Calculated properties

We ran DFT (PBE) on the (100) surface of GaAl2NAs2 [Imm2] (7.6 Å film) and found that its calculated lowest direct bandgap is 1.336 eV. We ran DFT (PBE) on rutile VO2 [P42/mnm] and found that its average volume per atom is 10.0 Å3/atom. Experiment gives it a volume of 9.77 Å³/atom (diffraction). When the (10-10) 6H-ZnS surface (11.1 Å film) is calculated with PET-MAD-S 1.6+D3(BJ) (machine-learned potential), the surface energy σ is 1.08 J/m². We ran DFT (PBEsol) on the (001) BaSn surface [Cmcm] (9.4 Å film) and found that its electronic DOS in a window of about ±0.2 eV centered on the Fermi energy is 0.948 states/eV per atom. We ran DFT (PBEsol) on the (11-20) surface of ZrTiN2 [P-6m2] (9.1 Å film) and found that its surface energy σ is 2.79 J/m². When a two-dimensional structure of Hf2TiSnS8 [Cm] (2 layers) is calculated with PBE+D3(BJ) (remark: doubtful), the ionisation energy is 6.27 eV. When a neutral native sodium interstitial in Na2SO4-V (42-atom cell, from the pure elements) is calculated with DFT (PBE) (remark: doubtful: it includes the strain energy of another functional's geometry), the ΔEf is 3.45 eV. We ran PET-OMAD-S (machine-learned potential) on ZrSn2Se6 [C2/m] (remark: doubtful: it includes the strain energy of another functional's geometry) and found that its formation energy from the elements is -0.64 eV/atom. When Zr2TiSiO8 [I-4m2] is calculated with MACE-MPA-0 (machine-learned potential), the elastic stiffness constant C44 is 53.69 GPa, the ω_max(Γ) of the simulation cell is 900.6 cm⁻¹, the polycrystalline Poisson's ratio ν (Hill average) is 0.337, the polycrystalline P-wave velocity is 8.082 km/s, the vt (polycrystal) is 4.012 km/s and the elastic-constant Debye temperature TD is 584.4 K. When a neutral N vacancy (next to 6 Sc) in Sc2InN3 [P-3m1] (under +3% of biaxial strain in the (0001) plane ({111} on the underlying cubic axes), 24-atom cell, from the pure elements) is calculated with DFT (PBE) (remark: doubtful: it includes the strain energy of another functional's geometry), the ΔEf is 4.02 eV. We ran DFT (PBE) on RuAg [R-3m] and found that its electronic DOS in a window of about ±0.4 eV centered on the Fermi energy is 1.255 states/eV per atom. When a neutral Cd vacancy (site 5 of 5) in Cd5ZnSSe5 [Pm] (24-atom cell, from the pure elements) is calculated with DFT (PBEsol) (remark: doubtful: the cell isn't fully relaxed), the ΔEf is 3.17 eV. We ran DFT (PBEsol) on the (10-10) hexagonal close-packed Y surface (12.5 Å film) and found that its electronic DOS in a window of about ±0.2 eV centered on the Fermi energy is 1.877 states/eV per atom. When the (110) GaAlAs2 surface [Pmn21] (7.2 Å film) is calculated with DFT-LDA, the electron affinity χ is 3.98 eV. We ran DFT (PBE) on the (11-20) In2PAs surface [R3m] (6.4 Å film) and found that its ionisation energy is 5.06 eV. We ran DFT-LDA on the (100) Ru3Pt surface [Imm2] (4.1 Å film) and found that its calculated electronic band gap is 0.00 eV. We ran r2SCAN meta-GGA on the (11-20) In3Al2As5 surface [R3m] (4.2 Å film) and found that its calculated lowest direct bandgap is 2.198 eV. When the (100) PdNiGe2 surface [Pmn21] (7.1 Å film) is calculated with DFT (PBEsol), the electron work function is 4.58 eV. We ran HSE06@PBE on a two-dimensional structure of MoSSe [C2/m] (1 layer) and found that its calculated electronic band gap is 2.25 eV. Experimentally, MoSSe (P3m1) has a band gap of 1.96 eV (film, 1 layer, 13 K, scanning tunnelling spectroscopy). We ran DFT (PBEsol) on In2Ga3P2As3 [Cm] and found that its a-axis length is 13.44 Å, its b lattice parameter is 4.057 Å and its lattice parameter c is 9.950 Å. We ran r2SCAN meta-GGA on Sc5InY2N8 [Pm] and found that its electron effective mass is 0.30 m0. When Ti2ZrCN2 [I4mm] is calculated with r2SCAN meta-GGA, the formation energy from the elements is -1.66 eV/atom. When the (11-20) surface of K4BePAs [R3m] (5.7 Å film) is calculated with HSE06 hybrid DFT, the calculated electronic band gap is 0.93 eV. When the (10-10) PdSe surface [P63/mmc] (13.3 Å film) is calculated with DFT (PBEsol), the average nearest-neighbor distance is 2.585 Å, the extent of the slab's atomic coordinates along the surface normal is 11.96 Å and the smallest interatomic separation is 2.572 Å. When the (001) ZnSn2O5 surface [Cmcm] (10.3 Å film) is calculated with revTPSS, the electron affinity χ is 5.60 eV. When NaSc3HgSb3As [R3m] is calculated with vdW-DF-C09 (remark: doubtful: it includes the strain energy of another functional's geometry), the mixing energy relative to NaSc3HgSb4 and NaSc3HgAs4 in the P-43m structure is -2.529 meV per atom. When a neutral Hg vacancy (next to 3 S and 1 Se) in Hg2Zn3S2Se3 [Cm] (30-atom cell) is calculated with DFT (PBE), the calculated max. energy gap near EF is 0.493 eV and the calculated energy gap between occupied and unoccupied states is 0.000 eV. We ran DFT (PBEsol) on a two-dimensional structure of CdMnBr2Cl2 and found that its largest local magnetic moment (spin contribution) is 4.424 Bohr magnetons and its alloy formation energy referenced to the corresponding CdMnCl4 and CdMnBr4 sheets is -0.011 meV per atom. We ran WC on the (11-20) GaAlAsSb surface [P3m1] (6.3 Å film) (remark: doubtful: it includes the strain energy of another functional's geometry) and found that its surface energy σ is 0.57 J/m². We ran PBE0 on Mg6Al3BS12 [Pm] (remark: doubtful: it includes the strain energy of another functional's geometry) and found that its mixing energy relative to Mg3B2S6 and Mg3Al2S6 in the Pnnm structure is 3.016 meV per atom. We ran SevenNet-l3i5 (machine-learned potential) on the (110) alpha-Li2O surface (14.7 Å film) and found that its surface energy σ is 0.90 J/m². When ScInGa2N4 [Pm] is calculated with DFT (PBEsol) (remark: doubtful), the compression modulus is 158 GPa.